* PbHgSeTe (R3m): DFT (PBEsol) average band velocity magnitude at EF 5.117 10⁵ m/s
* BST50 (R3m), biaxially strained by +1.5% in the (0001) plane: PBE0 calculated E_gap 4.38 eV; vs observed: BaSrTi2O6 (alloy, Pm-3m): band gap = 3.46 eV (film, optical absorption edge)
* AlSr2VO6 (P4/mmm): DFT (PBE) mass per unit volume 5.104 g/cm3, mean NN distance 2.043 Å, cell length a 3.838 Å, lattice parameter c 7.711 Å, ⟨d⟩ from the Al site to its 6 NNs 1.948 Å
* ordered InP0.2As0.8 (I-4m2), +4.5% equibiaxial strain in (001), other strain components zero: GFN1-xTB (tight binding) elastic strain energy 36.76 meV per atom, ⟨σ∥⟩ (tension positive) 4.253 GPa
* MnAl (Pm-3m): DFT-LDA magnetization M 0.89 Bohr magnetons per atom
* Ni2NBr (P-4m2): PET-MAD-S 1.6 (machine-learned potential) (remark: doubtful: it relaxed to a cell whose proportions differ from the given one's by over 8%) Voigt–Reuss–Hill shear modulus 19.90 GPa, isotropic Young's modulus in the Voigt–Reuss–Hill (VRH) scheme 55.58 GPa, elastic stiffness constant C11 151.1 GPa, elastic stiffness constant C12 32.18 GPa, elastic stiffness constant C13 64.22 GPa, elastic stiffness constant C33 203.2 GPa
* YAlO3 (Imma), -0.75% uniaxial strain along [001]: LAK (remark: doubtful) mh* (harmonic average over directions) 1.065 m0
* L12 Pt3Fe: EAM (force field) mean atomic volume 13.9 Å3/atom; vs observed: volume = 14.42 Å³/atom (diffraction)
* GeBiGaSe4 (I-4m2), at 1 gigapascals: DFT (PBE) relative volume variation -1.968 %
* Ba2ZrTiO6 (P4/mmm): DFT (PBE) cell length a 4.153 Å, lattice parameter c 8.235 Å, mass per unit volume 5.960 g/cm3, mean NN distance 2.200 Å
* LiCo6In3Sb3 (P-6m2): r2SCAN meta-GGA (remark: doubtful: it includes the strain energy of another functional's geometry) formation energy per atom 0.08 eV atom⁻¹
* marcasite-type osmium diphosphide, +2% [100] uniaxial strain, lateral dimensions fixed: r2SCAN meta-GGA elastic strain energy 8.056 meV per atom, axial stress under uniaxial loading (tensile positive) 8.613 GPa